GaTe (R-3m, #166), sheet, 1 layer by r2SCAN → theoretical band gap Eg 1.76 eV; vs measured: GaTe (C2/m): band gap = 1.67 eV (nanostructure, 4 layers, room-temperature photoluminescence peak)
orthorhombic BaCu₂S₂, (001) slab, 10.2 Å film by LDA → theoretical band gap Eg 0.71 eV; vs measured: bulk BaCu2S2 (α, Pnma): band gap = 2.3 eV
Ba₂FN (R-3m, #166) by r2SCAN+D3(BJ) → theoretical band gap Eg 1.17 eV
VPt4Pd2 (C2/m), (001) surface, 12.2 Å film by HSE06 → theoretical band gap Eg 0.00 eV
ordered CuS₀.₅Te₀.₅ (I-42d, #122) by PBEsol → theoretical band gap Eg 0.00 eV
Ba₈Ge₃P₈Sn (P1, #1) by PBEsol → theoretical band gap Eg 0.53 eV
SnTe₅ (P2/m, #10), (100) slab, 21.9 Å film by HSE06 → theoretical band gap Eg 0.00 eV
Al₂AsInP₂ (P6₃mc, #186), (10-10) slab, 3.5 Å film by HISS → theoretical band gap Eg 2.91 eV
Al₂As₂GaP (C2/m, #12) by HSE06 → theoretical band gap Eg 0.00 eV
BaNiF4 (Cmc21) by HSE06 → theoretical band gap Eg 5.54 eV
Al₅AsNP₃ (Imm2, #44), (100) slab, 7.5 Å film by HSE12s → theoretical band gap Eg 1.68 eV
Co₅Ir₂ (R-3m, #166) by optB88-vdW → theoretical band gap Eg 0.00 eV